Simulation summary

We ran vdW-DF-cx on Ba2V2Te2O11 (P2_1/m) and found that its computed bandgap is 3.18 eV.
When PbHfO3 (Pbam) is calculated with BEEF-vdW, the lattice parameter along the a axis is 5.923 Å, the lattice parameter b is 11.840 Å and the c lattice constant is 8.286 Å. When it is measured, a = 5.856, b = 11.729, c = 8.212 Å (100 K, diffraction, on the paper's own axes).
We ran DFT (PBE) on wurtzite zinc oxide and found that its computed bandgap is 0.75 eV. Experiment gives it a band gap of 3.2 eV (300 K).
When Pb4Ga4GeS12 (P-421c) is calculated with B3LYP, the E_f is -0.71 eV atom⁻¹.
We ran HSE06 hybrid DFT on zabuyelite (lithium carbonate) and found that its E_f is -1.97 eV atom⁻¹. As measured, Li2CO3 (C2/c) has a formation enthalpy of -293.1 kcal/mol (298 K).
We ran evGW0 on scheelite calcium tungstate (single point on the r2SCAN geometry) and found that its computed bandgap is 6.89 eV.
We ran PBE0 on cubic BaSnO3 (Pm-3m) and found that its C33 is 295 GPa, its C44 is 104 GPa and its C66 is 104 GPa.
We ran vdW-DF-cx on Cd4P2I3 (Pbca) and found that its E_f is -0.32 eV atom⁻¹.
We ran vdW-DF3-opt2 on dicalcium magnesium disilicate (P-42_1m) and found that its E_f is -3.15 eV atom⁻¹. Experimentally, it has a formation enthalpy of -3878.3 kJ/mol, or -3.3497 eV/atom (akermanite, 298.15 K).
When chlorargyrite (silver chloride) is calculated with HSE06+D3, the C33 is 75.9 GPa, the C44 is 5.9 GPa and the C66 is 5.9 GPa. When AgCl (Fm-3m) is measured, the C44 is 6.24 GPa (NaCl type, single crystal, 300 K).
When intermetallic CeIn3 (Pm-3m) is calculated with r²SCAN+D3, the volume is 25.4 A^3/atom. As measured, it has a volume of 25.80 Å³/atom (diffraction).
We ran PBE+D3 on calcite-type iron borate (remark: D3 may have made this false) and found that its volume is 9.2 A^3/atom. In experiments on it, the volume is 8.95 Å³/atom (diffraction).
We ran r²SCAN+D3 on beryllium aluminum silicate (P6/mcc) and found that its computed bandgap is 6.16 eV. In the lab, it shows a band gap of 8.9 eV (single crystal, 300 K, estimate from VUV reflection and luminescence excitation spectra).
We ran vdW-DF2 on strontium indate (Pnma) and found that its volume is 14.5 A^3/atom. When it is measured, the volume is 13.10 Å³/atom (diffraction).
We ran PBE+U on B1 manganese(II) oxide and found that its volume is 11.5 A^3/atom. In experiments on it, the volume is 10.98 Å³/atom (diffraction).
We ran MS2 on zirconium tungstate (P2_13) and found that its E_f is -2.47 eV atom⁻¹.